Within PBE, the (100) facet of OsS<sub>2</sub> [#58] (4.5 Å thick film) (remark: doubtful: it includes the strain energy of another functional's geometry) is found to have a γ<sub>surf</sub> of 2.13 J m-2.

Within PBE, the neutral H<sub>i</sub> defect in 2H-ZnS (biaxially strained by -0.5% in the (0001) plane, cell of 36 atoms) is found to have a maximum change in position of a host atom of 0.531 Å.

Y2ZnSe4 [Fd-3m] was studied in PET-OMAD-S (machine-learned potential), where its Hill-averaged shear modulus G<sub>H</sub> equals 22.02 GPa, its E<sub>Hill</sub> equals 58.50 GPa, its single-crystal elastic constant C11 equals 81.94 GPa, its single-crystal elastic constant C12 equals 44.15 GPa, its single-crystal elastic constant C44 equals 24.39 GPa and its ν (Hill average) equals 0.328.

The (100) surface of MgPb [Pmma] (13.3 Å film) was studied in LDA, where its E<sub>vac</sub> − E<sub>F</sub> equals 3.73 eV.

Within PBE, the (11-20) facet of K<sub>4</sub>ZnP<sub>2</sub> [#166] (5.6 Å thick film) (remark: doubtful: it includes the strain energy of another functional's geometry) is found to have a γ<sub>surf</sub> of 0.33 J m-2.

The (001) facet of RbF [#225] (13.7 Å thick film) was studied in LDA, where its electron affinity equals 0.91 eV.

Within LDA, the (11-20) facet of InGa<sub>2</sub>SbAs<sub>2</sub> [#156] (4.2 Å thick film) is found to have an electron affinity of 3.95 eV.

Within PBE, the neutral H<sub>i</sub> defect in CsAgO [#139] (36-atom host supercell) is found to have a maximum change in position of a host atom of 0.329 Å.

Within PBEsol, the (11-20) surface of Mg4SSe3 [P-6m2] (11.1 Å film) is found to have an IP of 5.41 eV.

The (001) facet of CdSbS<sub>2</sub>Cl [#62] (12.8 Å thick film) was studied in HSE06, where its theoretical min. direct gap equals 1.651 eV.

Within SevenNet-0 (machine-learned potential), the Zr<sub>Nb</sub> defect in body-centered cubic Nb (substituted fraction x = 1/32) is found to have a ΔE<sub>sub</sub> of 0.42 eV.

Within LDA, the (11-20) facet of In<sub>2</sub>AsSb [#166] (8.3 Å thick film) is found to have an electronic density of states near the Fermi level (within about 0.2 eV) of 0.579 states/eV per atom.

The (11-20) surface of HgZnSe2 [P3m1] (6.2 Å film) was studied in PET-OMAD-S (machine-learned potential), where its γ<sub>surf</sub> equals 0.23 J m-2.

Within LAK, the (0001) facet of trigonal Te [#152] (15.9 Å thick film) (remark: doubtful: it includes the strain energy of another functional's geometry) is found to have a γ<sub>surf</sub> of 0.43 J m-2.

Within MEAM (force field), fcc Ni is found to have a Hill-averaged shear modulus G<sub>H</sub> of 93.11 GPa, an E<sub>Hill</sub> of 239.8 GPa, a single-crystal elastic constant C11 of 261.7 GPa, a single-crystal elastic constant C12 of 151.1 GPa and a single-crystal elastic constant C44 of 132.0 GPa. As measured, it has a shear modulus of 77 GPa, a Young's modulus of 207 GPa, a C11 of 248.1 GPa (single crystal, 300 K), a C12 of 154.9 GPa (single crystal, 300 K) and a C44 of 123.5 GPa (single crystal, 298 K).

Ge substituting for Ga in zinc-blende GaP [F-43m] (1 in 16) was studied in rSCAN (remark: doubtful: it includes the strain energy of another functional's geometry), where its ΔE<sub>sub</sub> equals 2.05 eV.

Within PBE0@PBE, the neutral Va<sub>B</sub> defect in Ga<sub>2</sub>AlBN<sub>4</sub> [#6] (32-atom host supercell) is found to have a theoretical largest spacing between adjacent energy levels near the Fermi level of 2.167 eV, a theoretical energy gap between occupied and unoccupied states of 1.686 eV, a total spin magnetic moment of the cell of 2.999 μB and a largest atomic spin magnetic moment of 0.240 μB.

The (100) facet of Li<sub>2</sub>Sn<sub>5</sub> [#127] (10.2 Å thick film) was studied in RPBE+D3 (remark: doubtful: it includes the strain energy of another functional's geometry), where its γ<sub>surf</sub> equals 0.60 J m-2.

Within PBEsol, a neutral N-on-Al antisite (site 2 of 2) in ScAl2N3 [P3m1] (24-atom cell) is found to have a mean outward relaxation of the nearest neighbours around the defect of 0.018 Å and a maximum change in position of a host atom of 0.315 Å.

A (110) surface slab of Cu (thickness of about 9 Å, with substitution of the outermost Cu by Pd) was studied in PBEsol, where its average nearest-neighbour interatomic distance equals 2.513 Å, its vertical distance between the top and bottom atoms equals 7.687 Å and its nearest-neighbour distance from a substitution site to the rest of the slab equals 2.556 Å.

Within PBEsol, GeSi<sub>2</sub> [#156] is found to have a ΔH<sub>f</sub> of 0.02 eV/atom.

Within LDA, Bi substituting for Sn in Si2GeSn [R3m] (1 in 7) (remark: doubtful: it includes the strain energy of another functional's geometry) is found to have a ΔE<sub>sub</sub> of 1.04 eV.

Within MACE-MPA-0 (machine-learned potential), the (110) facet of IrPd [#123] (7.8 Å thick film) is found to have a γ<sub>surf</sub> of 2.09 J m-2.

A 2D sheet of Fe<sub>2</sub>AsI was studied in PBE, where its a-axis lattice constant equals 3.631 Å and its vertical distance between the top and bottom atoms equals 3.652 Å.